monoclinic ordered W0.5Mo0.5Se1.75Te0.25 (Cm); r2SCAN+D3(BJ); lattice constant a: 27.09 Å; lattice constant b: 3.330 Å; lattice constant c: 5.759 Å
monoclinic Rb2N2O3Se2S (Pm); DFT-PBEsol; calculated band gap: 1.06 eV
trigonal ordered CuIn0.5Al0.5O2(10-10) surface (P-3m1), film 13.5 angstroms in thickness; DFT-PBE; mean distance to the nearest neighbour: 1.904 Å; distance between the film's outermost nuclei: 13.35 Å; shortest distance between two atoms: 1.832 Å
ZrTiGe2Si2 (C2), (100) surface, 8.7 Å film; DFT-PBEsol; work function: 4.07 eV
MgNiH2 (P4/mmm), under +1% of biaxial strain in the (001) plane (on the ordered crystal's own axes); DFT-PBEsol; density of states within about 0.4 eV of the Fermi level: 0.172 states/eV per atom
zinc blende TaC(110) surface, film 6.8 angstroms in thickness; DFT-r2SCAN; surface energy: 2.33 J/m2; vs experimental value: TaC (phase not stated): mean surface energy = 1.29 J/m² (1373 K)
In2Al3P4As (Cm), Hf substituting for In, 1 in 6; DFT (LDA) (remark: doubtful: it includes the strain energy of another functional's geometry); substitution energy: 0.52 eV
rhombohedral CdZnAsI(11-20) surface (R3m), film 6.6 angstroms in thickness; DFT-PBEsol; surface energy: 0.21 J/m2
Ba2BiTaO6 (R-3), neutral Ta vacancy, 40-atom cell; HSE03; calculated widest gap near the Fermi level: 1.543 eV; calculated gap between filled and empty levels: 0.000 eV; largest spin moment on one atom: 0.087 μB; vs experimental value: Ba2BiTaO6 (R-3): band gap = 3.2 eV (film, 40 nm, optical absorption)
monoclinic ordered Mg0.8Zn0.2O(100) surface (C2/m), film 17.2 angstroms in thickness; SevenNet-l3i5+D3(BJ) (machine-learned potential); surface energy: 3.26 J/m2
hexagonal ordered InSe0.5S0.5 (P63mc), 2D sheet, layer count 3; optB88-vdW (remark: doubtful); ionization energy: 6.27 eV
TiNbAlC (P-3m1), (10-10) surface, 13.3 Å film; DFT-PBEsol; density of states within about 0.2 eV of the Fermi level: 0.563 states/eV per atom
orthorhombic ordered Cd0.5Zn1.5SO (Amm2); DFT-PBEsol; mean electron mass: 0.15 m_e
trigonal ZnS (P3m1), substitutional Ga impurity at the Zn site, 1 out of 18; DFT-PBE; lattice constant a: 3.864 Å; lattice constant c: 6.337 Å; mean distance from the doped site to its 4 nearest neighbours: 2.487 Å; change in volume per atom: 1.389 %
Cu2Se3S (Pm); DFT-PBE; mean distance from S to its nearest neighbour: 2.225 Å; mean distance from Se to its nearest neighbour: 2.315 Å
monoclinic Na3PS2Se2 (P21); PET-OMAD-S (machine-learned potential); volume: 22.3 Å³/atom
orthorhombic ordered PtGe0.5Si0.5(100) surface (Pmn21), film 3.6 angstroms in thickness; DFT-PBEsol; work function: 4.90 eV
Hf4CN3 (Cmmm), neutral C vacancy, 32-atom cell, from the pure elements; DFT-r2SCAN; defect formation energy: 2.67 eV
In4AlGaP4As2 (Cm); DFT-PBE; mean electron mass: 0.04 m_e
hexagonal V3As2Se3 (P-62m); DFT-PBEsol (remark: not the ground state); density of states within about 0.4 eV of the Fermi level: 0.779 states/eV per atom; spin polarisation near the Fermi level: 34.84 %; largest spin moment on one atom: 0.932 μB
Mg3PAs (Pm), Al substituting for Mg (site 2 of 3), 1 in 18; PET-MAD-S 1.6 (machine-learned potential); substitution energy: 0.13 eV
hexagonal Th5Bi3 (P63/mcm); DFT (LDA) (remark: doubtful: it includes the strain energy of another functional's geometry); energy of formation: -0.43 eV/atom
rhombohedral TiCrCl6 (R3); MACE-MPA-0 (machine-learned potential) (remark: doubtful: it includes the strain energy of another functional's geometry); energy of formation: -1.49 eV/atom
fluorite CdF2 (Fm-3m), (111) surface, 15.9 Å film; DFT-PBEsol (remark: doubtful: it includes the strain energy of another functional's geometry); surface energy: 0.62 J/m2